Simulation summary

Task: estimate the r²SCAN+rVV10 result for KAgMg2Cl6 [Pmc21].
Answer: magnetic moment 0.0 μB per atom

Q: What does DFT-r2SCAN give for Pt2Si [I4/mmm]?
A: The volume is 15 Å³ per atom.
In experiments on it, the volume is 15.49 Å³/atom (diffraction).

Q: What does r²SCAN+U, scaled to measurement give for double perovskite Ca3O6W?
A: The energy of Mn²⁺'s emission from r2SCAN+U is 1.77 eV.

Task: estimate the VASP (PBEsol) result for the 4H polytype of SiC containing 10^19.2 Al dopant atoms/cm³ after growth at 2000 °C with anion share 1.
Answer: log10 of the holes per cm³ 18.44, acceptor level 0.160 eV, log10 of the solubility per cm³ 20.53 and supersaturation -1.05 eV

Q: What does HSE (25% exact exchange in Si, 33% in Ge) defect energies in mass action give for Ge, doped with 10^20.45 cm⁻³ Ga, grown at 450 °C (remark: an upper limit)?
A: The log10 of the compensating charge per cm³ is 12.

Q: What does r²SCAN+rVV10 give for GeI2Y2 [R3m]?
A: The barrier to sliding is 1.04 meV/Å².

Q: What does VASP (PBEsol with hybrid band edges) give for GaSb, doped with 10^19.35 cm⁻³ Zn, grown at 425 °C with anion share 0.75 and 10^−1 bar of hydrogen, annealed at 425 °C (remark: in holes, at the solubility limit)?
A: The log10 of the doping limit per cm³ is 20.13.

Q: What does DFT-r2SCAN give for the (10-11) surface of SrYAsS [R3m] (remark: may be polar)?
A: The surface energy is 1.0 J/m².

Task: estimate the DFT-r2SCAN result for C4Ta3Zr [Cmmm].
Answer: density 12.29 g/cm³, energy above competing phases 0 meV/atom, cohesive energy 8.29 eV/atom and states at Fermi level 0.29 per eV per atom

Q: What does DFT-HSE06 give for InSnF3 [P-3]?
A: The computed band gap is 3.1 eV.

Task: estimate the DFT-r2SCAN result for YbAgO2 [R-3m] (remark: the magnetic order is undecided).
Answer: largest atomic moment 0.90 μB, magnetisation 0.00 T and lead of parallel spins over the best other order 0.0 meV per magnetic atom

Task: estimate the VASP (LAK) result for MgCd3S3Te/Ga3InAs4 (cation first, ε = −1.5% in Ga3InAs4) (remark: positive if it keeps its carrier in the second material).
Answer: valence band offset 1.43 eV and conduction band offset -0.761 eV

Q: What does DFT-r2SCAN give for BaNa4O3 [P-31m]?
A: The magnetic moment is 0.0 μB per atom.

Q: What does r²SCAN+rVV10 give for double perovskite Cl6Cs2NaTb?
A: The formation energy is -2.5 eV per atom.

Task: estimate the DFT (LDA) result for α-Si2W.
Answer: magnetic moment 0.0 μB per atom

Task: estimate the DFT-HSE06 result for I3SbZn3 [R3m].
Answer: computed band gap 2.0 eV